Simulation summary

Task: estimate the DFT-PBE result for VBO3 in C2/c.
Answer: net moment 0.13 μB per atom
As measured, VBO3 (R-3c) has a saturation moment per atom of 0.362 μB (single crystal, static magnetisation).

Task: estimate the r2SCAN+rVV10 result for ThGeOTe2 in P4/nmm.
Answer: density 7.81 g/cm³, energy above competing phases 38 meV/atom, cohesive energy 5.40 eV/atom and states at Fermi level 0.07 per eV per atom

Q: What does r2SCAN+U+rVV10 give for MoSCl3 in C2/c?
A: The density is 3.25 g/cm³ and the energy above competing phases is 147 meV/atom.

Q: What does PBEsol+DMFT at 600 K give for LiRuO2 in Pnnm (double counting: following, kelvin: 600)?
A: The magnetic ions' share of the states at the poorer edge of the gap by DMFT, taken as 0 if there is no gap or a wide band sets it is 0.0 %.

Task: estimate the DFT-r2SCAN result for TlCu2S2 in I4/mmm.
Answer: energy of formation -0.35 eV per atom

Task: estimate the DFT-r2SCAN result for scheelite-type SrZnF4.
Answer: density 4.41 g/cm³, energy above competing phases 17 meV/atom and cohesive energy 4.53 eV/atom

Q: What does DFT-r2SCAN give for Ti3Tl in Pm-3m?
A: The volume is 18.8 Å³ per atom.

Task: estimate the r2SCANh result for stannite-type Cu2FeGeSe4.
Answer: band gap by r2SCANh 1.15 eV and excess of the least direct gap over the band gap by r2SCANh 0.24 eV